compound & symmetry & case & method & result & experiment \\
\hline
CSi5N8 & R-3m & - & PBE & crystal density 3.834 g cm⁻³; average nearest-neighbor distance 1.800 angstrom; lattice parameter along the a axis 5.467 angstrom; length of lattice vector c 13.28 angstrom; average nearest-neighbor distance at the 6-coordinate C site 1.829 angstrom & - \\
brannerite-type manganese metavanadate & C2/m & - & PBEsol & crystal density 4.316 g cm⁻³; average nearest-neighbor distance 1.760 angstrom; lattice parameter along the a axis 9.258 angstrom; lattice parameter b 3.493 angstrom; length of lattice vector c 6.560 angstrom; lattice angle β of the conventional cell 113.5 deg & a = 9.301, b = 3.532, c = 6.752 Å (powder XRD, on the paper's own axes) \\
ordered GaSe$_{0.5}$S$_{0.5}$ & P$\bar{3}$m1 & P-3m1 order with 0% unlike pairs & PBE+D3(BJ) & crystal density 4.489 g cm⁻³; average nearest-neighbor distance 2.418 angstrom & - \\
AsBrLi2Rb2 & R3m, No. 160 & - & PBEsol & crystal density 2.569 g cm⁻³; average nearest-neighbor distance 2.958 angstrom; lattice parameter along the a axis 5.273 angstrom; length of lattice vector c 27.35 angstrom; first-shell ⟨d⟩ at the Rb site 3.324 angstrom & - \\
ordered Zn$_{0.75}$Hg$_{0.25}$Se$_{0.25}$Te$_{0.75}$ & R3m & - & PBEsol & crystal density 6.329 g cm⁻³; average nearest-neighbor distance 2.607 angstrom; lattice parameter along the a axis 4.293 angstrom; length of lattice vector c 42.33 angstrom; average nearest-neighbor distance at the 4-coordinate Zn site 2.611 angstrom & - \\
TiSi2O6 & C222 & P2 order with 33% unlike pairs & LDA & crystal density 2.413 g cm⁻³; average nearest-neighbor distance 1.652 angstrom; lattice parameter along the a axis 5.218 angstrom; lattice parameter b 9.017 angstrom; length of lattice vector c 11.70 angstrom & - \\
TiBi$_{2}$S$_{6}$ & Fdd2 & - & PBE & crystal density 3.415 g cm⁻³; average nearest-neighbor distance 2.250 angstrom; lattice parameter along the a axis 7.353 angstrom; lattice parameter b 16.95 angstrom; length of lattice vector c 20.55 angstrom; average nearest-neighbor distance at the 4-coordinate Bi site 2.935 angstrom & - \\
Ga$_{4}$PN$_{3}$ & P$\bar{4}$3m & - & LDA & crystal density 5.634 g cm⁻³; average nearest-neighbor distance 2.013 angstrom; lattice parameter along the a axis 4.698 angstrom; average nearest-neighbor distance at the 4-coordinate Ga site 2.039 angstrom & - \\
Re$_{3}$Fe$_{3}$Pd$_{2}$ & Amm2 & - & PBEsol & crystal density 14.87 g cm⁻³; average nearest-neighbor distance 2.526 angstrom; lattice parameter along the a axis 4.226 angstrom; lattice parameter b 5.388 angstrom; length of lattice vector c 9.208 angstrom; average nearest-neighbor distance at the 12-coordinate Pd site 2.674 angstrom & - \\
VTaNbC$_{3}$ & P$\bar{3}$m1 & P-3m1 order with 0% unlike pairs & r2SCAN & crystal density 9.530 g cm⁻³; average nearest-neighbor distance 2.178 angstrom; lattice parameter along the a axis 3.103 angstrom; length of lattice vector c 15.08 angstrom & - \\
Ge2InGaTe5 & P3m1 & - & rVV10 & crystal density 6.012 g cm⁻³; average nearest-neighbor distance 2.924 angstrom; lattice parameter along the a axis 4.270 angstrom; length of lattice vector c 16.93 angstrom; average nearest-neighbor distance at the 6-coordinate In site 3.053 angstrom & - \\
ordered AlP$_{0.25}$As$_{0.75}$ & Amm2 & - & PBE & crystal density 3.305 g cm⁻³; average nearest-neighbor distance 2.436 angstrom & - \\